DFT results

- NiPdSi [#216]: PBE volume 15 Å³ per atom
- α-LiFeO2-type lithium indium oxide, -1% axial strain in the [001] direction: PBEsol mean transverse strain 0.216 %
- β-TaNO, (010) in-plane biaxial strain of +1.6%: PET-OMat-S (machine-learned potential) volume 11 Å³ per atom; vs expt.: unstrained TaNO (P21/c): volume 10.76 Å³/atom (diffraction)
- CdY2S4 thiospinel, at 1 GPa: r²SCAN+D3(BJ)-ATM lowest optical phonon at the zone centre (negative if imaginary) 56.90 cm⁻¹, mean electronic relative permittivity 5.576, long-wavelength refractive index (mean over directions) 2.361, birefringence (extraordinary less ordinary index) 0.000
- Ge4S2SeTe [#6], (001) in-plane biaxial strain of +1%: LDA hole mass (harmonic mean over directions) 0.273 m_e, mean in-plane stress, positive in tension 1.058 GPa
- ZnCl2 [R-3m]: HSE06 computed band gap 5.7 eV
- Ge3Sn3N8 [R3]: PET-OMAD-S (machine-learned potential) lowest optical phonon at the zone centre (negative if imaginary) 89.70 cm⁻¹
- Pt2FeMn [#123]: PBEsol lattice constant a 3.841 Å, lattice constant c 3.679 Å, density 15.33 g/cm³, mean distance to the nearest neighbour 2.659 Å
- B19 TiPd [Pmma], +4.5% uniaxial strain along [010]: LDA density of states within about 0.2 eV of the Fermi level 1.443 states/eV per atom, mean Fermi velocity 2.531 10⁵ m/s, energy relative to the unstrained cell 19.63 meV/atom, uniaxial stress, positive in tension 7.219 GPa
- Ba2FeNbO6 (BFN) [#123]: MACE-MPA-0 (machine-learned potential) (remark: not the ground state) volume 14 Å³ per atom
- ThCr2Si2-type Co2PrSi2 [#139], +1.6% equibiaxial strain in (001), other strain components zero: PBE (remark: doubtful: the cells may be in different spin or electronic states, so their differences needn't come from the stated change) density of states within about 0.2 eV of the Fermi level 2.956 states/eV per atom, spin polarisation near the Fermi level 81.16 %, largest spin moment on one atom 1.821 μB, energy relative to the unstrained cell 53.61 meV/atom, mean in-plane stress, positive in tension 4.731 GPa
- CuSnO2 [P4mm]: r²SCAN+D3(BJ) density of states within about 0.2 eV of the Fermi level 0.392 states/eV per atom, mean Fermi velocity 3.688 10⁵ m/s
- GeBiSbTe4 [C2/m], +1% biaxial strain in the (001) plane: PET-OMat-S (machine-learned potential) energy relative to the unstrained cell 0.824 meV/atom, mean in-plane stress, positive in tension 0.456 GPa
- cubic scandium trifluoride: LDA+SOC (remark: doubtful: it includes the strain energy of another functional's geometry) formation energy -4.2 eV per atom; vs expt.: formation enthalpy -1629.2 kJ/mol (298 K)
- In2Ni [#164]: PBEsol formation energy 0.1 eV per atom
- Bi3Ni4Sb [#187], -1.5% axial strain in the [1-100] direction: PBEsol density of states within about 0.2 eV of the Fermi level 0.616 states/eV per atom, energy relative to the unstrained cell 1.322 meV/atom, uniaxial stress, positive in tension -1.503 GPa